Simulation summary

Q: What does rSCAN give for Pb2HfTiO6 (P4/mmm) (remark: doubtful)?
A: The hole effective mass m_h* harmonically averaged over directions is 0.482 m_e.

Task: estimate the LDA result for WSTe (Pm).
Answer: calculated energy gap 0.5 eV

Task: estimate the PBE+D3(BJ) result for ordered Mo0.75W0.25S2 (Imm2) (under uniaxial strain of -0.75% in the [001] direction).
Answer: atomic volume 17 A^3/atom

Task: estimate the PBEsol result for HfN (F-43m).
Answer: ΔH_f -1.6 eV per atom
In the lab, HfN (B1, Fm-3m) shows a formation enthalpy of -88.2 kcal/mol, or -1.91 eV/atom (298 K).

Q: What does PET-MAD-S 1.6+D3(BJ) (machine-learned potential) give for ordered InTe0.25Se0.5S0.25 (P3m1)?
A: The polycrystalline shear modulus in the Voigt-Reuss-Hill approximation is 15.65 GPa, the polycrystalline Young's modulus (Hill) is 39.71 GPa, the single-crystal elastic constant C11 is 66.69 GPa, the single-crystal elastic constant C12 is 23.19 GPa, the single-crystal elastic constant C13 is 13.70 GPa and the single-crystal elastic constant C33 is 36.93 GPa.

Q: What does HSE06@PBE give for strontium hafnium oxide (SrHfO3) (Imma)?
A: The calculated energy gap is 5.7 eV.
Measurements on SrHfO3 (cubic perovskite, Pm-3m) find a band gap of 6.1 eV.

Task: estimate the MACE-MPA-0 (machine-learned potential) result for HfGeTiO6 (Imm2).
Answer: ΔH_f -2.6 eV per atom

Q: What does PBE give for CuAu-type NaBi (0.5 GPa)?
A: The atomic volume is 29 A^3/atom.

Q: What does PBEsol give for MnS (P63/mmc) (on the lattice of NiS) (remark: doubtful)?
A: The avg. Fermi velocity v_F is 2.510 10⁵ m/s.

Q: What does SevenNet-l3i5 (machine-learned potential) give for B20 NiSi (P213)?
A: The atomic volume is 11 A^3/atom.
As measured, NiSi (Pnma) has a volume of 12.10 Å³/atom (diffraction).

Task: estimate the PBE0 result for lanthanum lutetium oxide (LaLuO3) (I4/mcm).
Answer: calculated energy gap 5.1 eV
Experimentally, LaLuO3 (perovskite, Pnma) has an optical gap of 5.6 eV.

Task: estimate the PBEsol result for BaSrHfZrO6 (R-3m) (+2% uniaxial strain along [1-100], other dimensions held).
Answer: E(ε) − E(0) 4.801 meV/atom and uniaxial stress (tension positive) 5.626 GPa

Task: estimate the SCAN result for AuScO3 (C2/c).
Answer: calculated energy gap 1.4 eV

Task: estimate the PBEsol result for ordered GaP0.5As0.5 (P3m1) (sheared by +3% between the [11-20] and [1-100] axes).
Answer: hole effective mass m_h* harmonically averaged over directions 0.160 m_e, E(ε) − E(0) 2.905 meV/atom and τ_shear 1.452 GPa

Task: estimate the PBE result for tetragonal strontium tin oxide.
Answer: lowest zone-center optical phonon frequency (negative if imaginary) -90.43 1/cm, average electronic part of the relative permittivity 4.520 and n_avg (long-wavelength limit, mean over directions) 2.126

Task: estimate the PW91 result for Na2ZnMnO4 (P-6m2).
Answer: ΔH_f -1.4 eV per atom